formula; symmetry; system; method; result; measured
Zn3Cd2O5; I-4m2, No. 119; -; DFT (r2SCAN); volume 13.4 Å3/atom; -
Ni2ReTi3; P4/mmm, No. 123; -; hybrid DFT (HSE06); volume 13.9 Å3/atom; -
Ge4S2SeTe; Cm, No. 8; at 0.5 gigapascals; DFT (r2SCAN); calculated direct band gap 0.703 eV; -
HfK2H6; P-62m, No. 189; +1% biaxial strain parallel to (0001); DFT (PBEsol); "wavenumber of the lowest-lying optical phonon at the Brillouin zone centre (negative if imaginary) 81.48 cm⁻¹; average ε∞ 3.829; direction-averaged n(0) 1.957; refractive index difference ne − no 0.183"; -
AlGaInAs3; Cc, No. 9; -; DFT-LDA; directional harmonic mean hole mass ⟨1/mh*⟩⁻¹ 0.108 m₀; -
VHfNbC3; P-3m1; -; DFT (PBEsol); "average DOS within approximately ±0.4 eV of the Fermi level 0.366 states/eV per atom; polycrystalline shear modulus in the Voigt-Reuss-Hill approximation 206.8 GPa; modulus of elasticity (Hill average) 501.9 GPa; elastic stiffness c11 555.5 GPa; elastic stiffness c12 143.9 GPa; elastic stiffness c13 176.7 GPa"; -
PdSiTe; F-43m; -; PBEsol+SOC; "average DOS within approximately ±0.2 eV of the Fermi level 0.224 states/eV per atom; Fermi-surface average of vF 4.879 10⁵ m/s"; -
BaCaPtAl; R3m; -; SevenNet-l3i5 (machine-learned potential); "elastic stiffness c44 0.73 GPa; Poisson's ratio (Voigt–Reuss–Hill average) 0.286; polycrystalline P-wave velocity 1.704 km/s; transverse sound velocity vt of the polycrystalline aggregate 0.932 km/s; Debye temperature from elastic constants 94.93 K"; -
PbMn3; P6_3/mmc, No. 194; -; DFT (PBEsol); volume 14.0 Å3/atom; -
NiCuGe3O8; Cm, No. 8; -2.25% biaxial strain parallel to (100); HISS; calculated energy band gap 4.72 eV; -
V5TaC3; R3, No. 146; lattice fixed to that of TaNb5C3; hybrid DFT (HSE06); calculated energy band gap 0.00 eV; -
Pb3SrS4; Cmmm, No. 65; -; PET-OMat-S (machine-learned potential); wavenumber of the lowest-lying optical phonon at the Brillouin zone centre (negative if imaginary) 29.10 cm⁻¹; -
hexagonal-diamond Ge; -; -3% [1-100] uniaxial strain; DFT (r2SCAN); "unit-cell edge length a 3.913 angstrom; unit-cell edge length c 6.616 angstrom; ρ 5.396 g/cc; average nearest-neighbor distance 2.416 angstrom; distance from germanium to the closest atom in its first coordination shell 2.416 angstrom; distance from germanium to the furthest atom in its first coordination sphere 2.463 angstrom"; "Ge (P63/mmc): a = 3.986, c = 6.577 Å (nanostructure, synchrotron X-ray diffraction); unstrained Ge (diamond type, Fd-3m): density 5.35 g/cm³"
Hg2Zn4Se3Te3; P3m1; -; DFT (PBEsol); wavenumber of the lowest-lying optical phonon at the Brillouin zone centre (negative if imaginary) 18.19 cm⁻¹; -
TaNaO3; R-3, No. 148; -; PET-OMat-S (machine-learned potential); volume 13.4 Å3/atom; TaNaO3 (Pnma): volume 12.54 Å³/atom (diffraction)
GaZnTiMg; Pmmm, No. 47; -; DFT (PBEsol); formation energy -0.28 eV per atom; -